First-principles data

When ordered Al2BiAs0.5Sb0.5 (P-42m) is calculated with r2SCAN, the V/N is 28.9 Å³/atom.

When CoGe2 (Cmce) (-1% uniaxial strain along [010]) is calculated with PET-MAD-S 1.6 (machine-learned potential), the V/N is 14.0 Å³/atom.

We ran PBE on Sr2IrNiO6 (I4/m) and found that its V/N is 12.4 Å³/atom.

When MoSiC2 (P-4m2) (+1% biaxial strain in the (001) plane) is calculated with AM05, the V/N is 11.7 Å³/atom.

We ran SevenNet-0 (machine-learned potential) on CsW2O6 (Fd-3m) (-1% biaxial strain in the (001) plane) and found that its V/N is 15.9 Å³/atom.

We ran PBE on ordered InP0.5As0.25Sb0.25 (Cm) and found that its V/N is 29.6 Å³/atom.

We ran GFN1-xTB (tight binding) on TiSi2N4 (R3m) and found that its V/N is 8.9 Å³/atom.

When BaCdAsF (P4/nmm) is calculated with PET-MAD-S 1.6 (machine-learned potential), the V/N is 23.5 Å³/atom.

When Ge2ZrTiO6 (R3m) (+2.4% uniaxial strain along [0001]) is calculated with SevenNet-0 (machine-learned potential), the V/N is 14.1 Å³/atom.

We ran PET-OMat-S (machine-learned potential) on Hf2TiVO8 (C2/m) (-0.8% biaxial strain in the (001) plane) and found that its V/N is 11.6 Å³/atom.

When ordered Hf0.5Ti0.5N (P4/mmm) (+3% biaxial strain in the (001) plane) is calculated with PBEsol, the V/N is 11.0 Å³/atom.

When HfZrO4 (P-4m2) is calculated with SCAN, the V/N is 11.1 Å³/atom.

We ran PBE on VTa (P-3m1) and found that its V/N is 16.5 Å³/atom.

We ran r2SCAN on HfSi2 (P6/mmm) and found that its V/N is 16.2 Å³/atom. As measured, HfSi2 (Cmcm) has a volume of 16.23 Å³/atom (diffraction).

When AuAgSb3 (C2) is calculated with PBE, the V/N is 26.0 Å³/atom.

When LaBi2AlO6 (R3) is calculated with PET-OMat-S (machine-learned potential), the V/N is 14.8 Å³/atom.